DFT results

Q: What does HSE03 give for orthorhombic Al$_{2}$N$_{4}$ScY [Pmm2] ((001)-plane biaxial strain: -2%)?
A: The calculated bandgap is 1.5 eV.

Q: What does rev-vdW-DF2 give for rhombohedral PdPtSe$_{2}$ [R3m] (lattice fixed to that of PdPtTe$_{2}$)?
A: The electronic density of states near the Fermi level (within about 0.2 eV) is 0.638 states/eV per atom and the average v$_{F}$ is 5.081 10⁵ m/s.

Task: estimate the PET-MAD-S 1.6 (machine-learned potential) result for rhombohedral Al$_{2}$AsSb [R3m].
Answer: heat of formation -0.4 eV per atom

Q: What does SevenNet-0 (machine-learned potential) give for HfNbTi2O8 [Cmm2]?
A: The K$_{0}$ is 199 GPa.

Q: What does r2SCAN+D3(BJ) give for t-elemental selenium?
A: The cell volume per atom is 27 Å³/atom.
Experiment gives it a volume of 26.10 Å³/atom (diffraction).

Q: What does PET-OMat-S (machine-learned potential) give for trigonal PbTe$_{2}$Zn [P3m1]?
A: The cell volume per atom is 38 Å³/atom.

Q: What does GGA-PBEsol give for cubic AlCoCu [F$\bar{4}$3m]?
A: The theoretical density is 6.069 g/cc, the average nearest-neighbor distance ⟨d$_{NN}$⟩ is 2.368 Å, the unit-cell parameter a is 5.469 Å and the mean bond length between the Co site and its 4 nearest neighbours is 2.368 Å.

Q: What does GGA-PBE give for orthorhombic PdPt$_{2}$Te$_{3}$ [Cmc2$_{1}$] ((001)-plane biaxial strain: +1%)?
A: The calculated bandgap is 0.0 eV.

Task: estimate the GGA-PBEsol result for fluorite-type CrO2 [Fm-3m].
Answer: maximum spin magnetic moment on a single atom 1.868 μ_B and energy relative to the rutile phase 265.6 meV atom⁻¹

Q: What does SCAN give for tetragonal hafnium dioxide ((001)-plane biaxial strain: -1.5%)?
A: The electron effective mass is 0.87 m_0.

Task: estimate the LDA result for Co3NiSi8 [Cmmm] (-2% uniaxial strain along [010]).
Answer: electronic density of states near the Fermi level (within about 0.4 eV) 0.261 states/eV per atom

Q: What does r2SCAN+D3(BJ)-ATM give for NaLiI6O16 [P-4] (+1.6% biaxial strain in the (100) plane) (remark: doubtful: the cells may differ in a second way, such as a distortion that only some of them made, so their differences needn't come from the stated change)?
A: The electron effective mass is 1.32 m_0.

Task: estimate the rSCAN result for an isolated sheet of molybdic oxide (in-plane ε$_{xx}$ = ε$_{yy}$ = +3%).
Answer: calculated direct gap E$_{g}$,dir 3.306 eV

Task: estimate the PET-MAD-S 1.6 (machine-learned potential) result for orthorhombic bismuth trioxide [Fdd2] ((010)-plane biaxial strain: +1%).
Answer: strain energy E$_{s}$ 0.660 meV atom⁻¹ and average in-plane stress (tensile positive) 0.624 GPa

Q: What does GFN1-xTB (tight binding) give for cubic Al$_{4}$As$_{3}$P [P$\bar{4}$3m] (-1% uniaxial deformation along [001])?
A: The strain energy E$_{s}$ is 0.357 meV atom⁻¹ and the uniaxial stress (tension positive) is -0.519 GPa.

Q: What does PBE+D3(BJ) give for K2CuF4 [P21/c]?
A: The magnetization M is 0.1 μB per atom.

Task: estimate the r²SCAN result for tetragonal Al$_{3}$Ni$_{5}$Zn$_{2}$ [P4/mmm] ((100)-plane biaxial strain: +2%).
Answer: electronic density of states near the Fermi level (within about 0.2 eV) 0.454 states/eV per atom

Q: What does GGA-PBEsol give for Cs2Sn2BrCl5 [I4/mmm]?
A: The hole effective mass (harmonic mean over directions) is 0.053 m_0.

Q: What does GGA-PBE give for rhombohedral Al$_{2}$O$_{6}$SnSr [R32]?
A: The cell volume per atom is 11 Å³/atom.

Q: What does HSE06@PBE give for cubic calcium difluoride [Fm$\bar{3}$m] (+3% uniaxial deformation along [001])?
A: The calculated bandgap is 9.3 eV.
When unstrained CaF2 (Fm-3m) is measured, the band gap is 11.8 eV.

Q: What does GGA-PBEsol give for spinel CoFe2O4 [Fd-3m] (remark: doubtful)?
A: The cell volume per atom is 10 Å³/atom.

Q: What does PET-OMat-S (machine-learned potential) give for cubic AuGaScY [F$\bar{4}$3m]?
A: The heat of formation is -0.7 eV per atom.

Task: estimate the r²SCAN result for an isolated sheet of HO$_{3}$PSn.
Answer: electron effective mass 1.46 m_0

Q: What does vdW-DF-C09 give for Hf3Zr2CN4 [Immm] (+1.2% biaxial strain in the (001) plane)?
A: The electronic density of states near the Fermi level (within about 0.2 eV) is 0.289 states/eV per atom.

Task: estimate the GGA-PBE result for CdHgSe2 [P-4m2] (-4.5% biaxial strain in the (001) plane).
Answer: ε$_{zz}$ (z normal to the (001) plane) 6.200 %

Q: What does r²SCAN give for tetragonal NiP$_{4}$Si$_{3}$ [I$\bar{4}$2m]?
A: The cell volume per atom is 17 Å³/atom.
Experimentally, it has a volume of 17.22 Å³/atom (diffraction).

Q: What does Stillinger-Weber (force field) give for HgZnS2 [P3m1] (remark: without LO-TO splitting)?
A: The ω$_{max}$(Γ) is 449 cm-1.

Task: estimate the EAM (force field) result for Ni4Pd [Immm].
Answer: min. optical phonon freq. at Γ (imag. as negative) 93.97 cm-1

Task: estimate the GGA-PBE result for monoclinic GaInSb$_{2}$ [C2/m].
Answer: K$_{0}$ 49 GPa

Q: What does r2SCAN+rVV10 give for rock-salt CsF [Fm-3m]?
A: The cell volume per atom is 26 Å³/atom.
In the lab, CsF (Fm-3m) shows a volume of 27.11 Å³/atom (diffraction).

Q: What does PBE+D4 give for monoclinic Mg$_{3}$O$_{5}$Zn$_{2}$ [C2/m]?
A: The calculated bandgap is 2.3 eV.

Q: What does WC give for rhombohedral Ge$_{5}$Se$_{2}$Te$_{3}$ [R$\bar{3}$m] (under an applied pressure of 2 GPa) (remark: doubtful: the gap is so narrow that the bands may be crossed or inverted)?
A: The calculated bandgap is 0.1 eV.